DFT results

Within PBE+U, GaMnHgF6 in P321 is found to have a largest local spin magnetic moment μ_spin of 4.690 μ_B.
Within LDA+U, CrO in P42/mmc is found to have a largest local spin magnetic moment μ_spin of 3.382 μ_B.
V2TiTaO8 in Cm was studied in LDA+U, where its largest local spin magnetic moment μ_spin equals 1.725 μ_B.
Fe2PbO4 in Ama2 was studied in MS2 (remark: not the ground state), where its largest local spin magnetic moment μ_spin equals 3.988 μ_B.
Within AM05, GeNi2O4 in Fd-3m is found to have a largest local spin magnetic moment μ_spin of 1.523 μ_B. Measurements on it find an ordered moment of 2.2 μB (cubic, for Ni, 4.2 K).
Within SCAN, Mn2TeSe in P3m1 is found to have a largest local spin magnetic moment μ_spin of 4.486 μ_B.
Within r²SCAN, Mn2NaK2F7 in I4/mmm is found to have a largest local spin magnetic moment μ_spin of 4.580 μ_B.
A 2D form of MnCdCl4 (biaxially strained in plane by +3.6%) was studied in HSE06, where its largest local spin magnetic moment μ_spin equals 4.571 μ_B.
Gd2ScNbO7 in Imma was studied in PBE+U, where its largest local spin magnetic moment μ_spin equals 6.840 μ_B.
RuSc2LaO6 in R3 was studied in PBEsol, where its largest local spin magnetic moment μ_spin equals 0.592 μ_B.
β-TiBr3 (ε_biax = +3.6% in the (0001) plane) was studied in PBE+D3(BJ), where its largest local spin magnetic moment μ_spin equals 0.206 μ_B, its energy difference ΔE with respect to the unstrained lattice equals 4.701 meV per atom and its average in-plane normal stress (+ tensile, − compressive) equals 0.753 GPa.
NiCoO2 in P2/m (under biaxial strain of +2.4% in the (001) plane, other dimensions fixed) was studied in LDA, where its largest local spin magnetic moment μ_spin equals 2.275 μ_B, its energy difference ΔE with respect to the unstrained lattice equals 16.03 meV per atom and its average in-plane normal stress (+ tensile, − compressive) equals 11.80 GPa.
NiO in R-3m was studied in PBE+rVV10L+U, where its largest local spin magnetic moment μ_spin equals 1.739 μ_B. Measurements on it find an ordered moment of 2 μB (rhombohedral, for Ni, neutron diffraction).
Within PBEsol, spinel CdCr2S4 in Fd-3m (-0.5% biaxial strain in the (001) plane) is found to have a largest local spin magnetic moment μ_spin of 2.911 μ_B. When unstrained CdCr2S4 (normal cubic spinel, Fd-3m) is measured, the ordered moment is 3 μB (single crystal, for Cr, 2 K, SQUID magnetometry).
Within PBE, CsRbMnH6 in F-43m is found to have a largest local spin magnetic moment μ_spin of 3.009 μ_B.
Nb2FeAlBa4O12 in Amm2 (uniaxial [010] strain of +4.5%) was studied in HSE06, where its largest local spin magnetic moment μ_spin equals 4.192 μ_B.
VMnCuO4 in Cmcm was studied in PBE+U, where its largest local spin magnetic moment μ_spin equals 4.590 μ_B.
Mn2BO4 in P21/c was studied in r²SCAN, where its largest local spin magnetic moment μ_spin equals 4.500 μ_B.
MnSe in R-3m was studied in WC+U, where its largest local spin magnetic moment μ_spin equals 4.447 μ_B.
RuLaBa2S6 in R-3 (P = 1.5 GPa) was studied in r²SCAN (remark: doubtful: differences from other cells or methods may come from unequal k-meshes, smearings or other settings), where its largest local spin magnetic moment μ_spin equals 1.722 μ_B.
A 2D form of MnBr2 was studied in LDA (VWN), where its largest local spin magnetic moment μ_spin equals 4.445 μ_B.
Within r²SCAN, Co3Ru4LiO12 in Im-3 is found to have a largest local spin magnetic moment μ_spin of 1.740 μ_B.
Within PBE, LaAs2FeO6 in R3 (lattice parameters set to LaSb2FeO6 values) is found to have a largest local spin magnetic moment μ_spin of 3.901 μ_B.
Within PBEsol+U, MnCaF4 in I4/mcm (ε_biax = +1.2% in the (001) plane) is found to have a largest local spin magnetic moment μ_spin of 4.737 μ_B.
MoBaP2O8 in C2/m (ε_biax = +2% in the (001) plane) was studied in PBEsol, where its largest local spin magnetic moment μ_spin equals 1.657 μ_B, its energy difference ΔE with respect to the unstrained lattice equals 4.118 meV per atom and its average in-plane normal stress (+ tensile, − compressive) equals 2.585 GPa. In the lab, MoBaP2O8 (C2/m) shows an ordered moment of 1.42 μB (for Mo, with a calculated covalent form factor, at 1.5 K, by neutron diffraction, on a powder).
Within r²SCAN, SnFeCu2S4 in Fmm2 (uniaxial [100] strain of +1.5%) is found to have a largest local spin magnetic moment μ_spin of 3.246 μ_B, an energy difference ΔE with respect to the unstrained lattice of 1.144 meV per atom and a σ (uniaxial, tension positive) of 1.345 GPa.
Within PBE, Sr3VSbBi2 in Cmce is found to have a largest local spin magnetic moment μ_spin of 2.010 μ_B.
Within PBE+U, VTiLi4O6 in C2/c is found to have a largest local spin magnetic moment μ_spin of 0.980 μ_B.
Os5Mn2B4 in Pbam was studied in PBE, where its largest local spin magnetic moment μ_spin equals 3.500 μ_B.
Within PBEsol, TiCrLiO4 in Imma (under biaxial strain of +2.4% in the (010) plane, other dimensions fixed) is found to have a largest local spin magnetic moment μ_spin of 2.627 μ_B, an energy difference ΔE with respect to the unstrained lattice of 9.595 meV per atom and an average in-plane normal stress (+ tensile, − compressive) of 6.631 GPa.
Within r²SCAN, MnCsI3 in P63/mmc is found to have a largest local spin magnetic moment μ_spin of 4.460 μ_B. Measurements on it find an ordered moment of 3.7 μB (powder, for Mn, neutron diffraction).
Within r²SCAN, V2SrSi2O8 in P-3 is found to have a largest local spin magnetic moment μ_spin of 1.830 μ_B.